{"formula": "Nb2VB4", "sg": "Immm", "xc": "LDA", "calculated bandgap [eV]": 0.00}
{"formula": "lithium lanthanum niobium oxide (LiLa₂NbO₆)", "sg": "#14", "xc": "HSE06", "lowest q = 0 optical phonon frequency ν_opt (minus sign if imaginary) [cm-1]": 66.53}
{"formula": "Zn₃Se₂Te", "sg": "#44", "case": "+3% biaxial strain parallel to (001), zero out-of-plane strain", "xc": "HSE06", "calculated bandgap [eV]": 1.87}
{"formula": "GaAlB₂N₄", "sg": "#160", "case": "-0.5% (0001) biaxial strain", "xc": "PBEsol", "lowest q = 0 optical phonon frequency ν_opt (minus sign if imaginary) [cm-1]": 119.4, "κl,avg (300 K) [W m⁻¹ K⁻¹]": 35.98, "phonon thermal conductivity perpendicular to the c-axis at 300 K [W m⁻¹ K⁻¹]": 43.45, "lattice thermal conductivity (κxx + κyy + κzz)/3 at 300 K with one isotope per element [W m⁻¹ K⁻¹]": 37.45}
{"formula": "ScInGa2N4", "sg": "P3m1", "xc": "r²SCAN", "calculated lowest direct band-gap energy E_dir [eV]": 1.509}
{"formula": "SnGeO₄", "sg": "#65", "case": "+1.5% (001) biaxial strain", "xc": "B1WC", "calculated lowest direct band-gap energy E_dir [eV]": 2.441}
{"formula": "MgCu₂SiSe₃Te", "sg": "#8", "xc": "N12", "formation energy per atom [eV atom⁻¹]": -0.39}
{"formula": "lanthanum hafnium niobium oxide (LaHfNbO₆)", "sg": "#163", "xc": "PBEsol", "remark": "doubtful", "me* [m₀]": 2.78}
{"formula": "lanthanum yttrium tantalum oxide (LaYTa₂O₈)", "sg": "#3", "xc": "PBEsol", "static k value": 17.5}
{"formula": "MgHfAu4Zn2", "sg": "P4/mmm", "xc": "MACE-MPA-0 (machine-learned potential)", "polycrystalline shear modulus in the Voigt-Reuss-Hill approximation [GPa]": 25.40, "Hill-averaged Young's modulus [GPa]": 70.61, "elastic stiffness constant C11 [GPa]": 159.1, "elastic stiffness constant C12 [GPa]": 65.50, "elastic stiffness constant C13 [GPa]": 100.2, "elastic stiffness constant C33 [GPa]": 113.5}
{"formula": "IrNiCuAl", "sg": "F-43m", "case": "on the lattice of IrPtCuAl", "xc": "PBEsol", "calculated bandgap [eV]": 0.00}
{"formula": "rubidium thallium gold iodide (RbTlAu₂I₄)", "sg": "#23", "xc": "PBEsol", "mean electronic dielectric constant ε∞": 5.564, "direction-averaged n(0)": 2.359}
{"formula": "Ge₈SiC", "sg": "#44", "case": "-2.4% (001) biaxial strain", "xc": "PBEsol", "mean atomic volume [Å³ per atom]": 19.5}
{"formula": "C15b MgYNi₄", "xc": "PET-OMat-S (machine-learned potential)", "lowest q = 0 optical phonon frequency ν_opt (minus sign if imaginary) [cm-1]": 138.9}
{"formula": "barium aluminum gallium telluride (Ba₄AlGaTe₈)", "sg": "#6", "xc": "r²SCAN", "mass per unit volume [g/cm3]": 5.281, "average nearest-neighbor distance [angstrom]": 2.877, "unit cell dimension a [angstrom]": 8.161, "lattice parameter b [angstrom]": 6.798, "c-axis length [angstrom]": 9.907, "conventional unit cell angle β [deg]": 107.5}
{"formula": "scandium indium aluminum nitride (Sc₃InAlN₅)", "sg": "#160", "xc": "r²SCAN", "unit cell dimension a [angstrom]": 3.157, "c-axis length [angstrom]": 38.28, "mass per unit volume [g/cm3]": 5.228, "average nearest-neighbor distance [angstrom]": 2.206}
{"formula": "Cd₃PBrI₂", "sg": "#6", "case": "+1.5% [010] uniaxial strain, lateral dimensions fixed", "xc": "r²SCAN", "average nearest-neighbor distance [angstrom]": 2.647, "minimum distance from Br to its nearest neighbors [angstrom]": 2.812, "first-shell Br bond distance (max.) [angstrom]": 2.874}
{"formula": "strontium barium telluride (Sr₄BaTe₅)", "sg": "#139", "xc": "PBEsol", "elastic stiffness constant C13 [GPa]": 10.09, "elastic stiffness constant C33 [GPa]": 84.45, "elastic stiffness constant C44 [GPa]": 13.74, "polycrystalline Poisson's ratio ν (Hill average)": 0.252, "polycrystalline longitudinal sound velocity [km s⁻¹]": 3.530, "aggregate shear-wave velocity VS [km s⁻¹]": 2.033}
{"formula": "magnesium boron nitride", "sg": "#123", "case": "external pressure of 15 GPa", "xc": "LDA", "mean atomic volume [Å³ per atom]": 9.4, "experimental value": "Mg3BN3 (P63/mmc) at ambient pressure: volume = 12.46 Å³/atom (diffraction)"}
{"formula": "Pb₅SSe₂Te₂", "sg": "#160", "xc": "PBEsol", "remark": "doubtful", "me* [m₀]": 0.12}
{"formula": "cesium lithium iridium bromide (Cs₂LiIrBr₆)", "sg": "#164", "xc": "TM", "mean atomic volume [Å³ per atom]": 30.0}
{"formula": "zirconium molybdenum selenide (ZrMo₂Se₈)", "sg": "#164", "xc": "optB88-vdW", "lowest q = 0 optical phonon frequency ν_opt (minus sign if imaginary) [cm-1]": -28.35}
{"formula": "GaAl₂BP₄", "sg": "#6", "xc": "HSE06", "calculated lowest direct band-gap energy E_dir [eV]": 1.651}
{"formula": "Na2MgHfTe4", "sg": "P2/m", "xc": "SCAN+rVV10", "remark": "doubtful: it includes the strain energy of another functional's geometry", "formation energy per atom [eV atom⁻¹]": -0.97}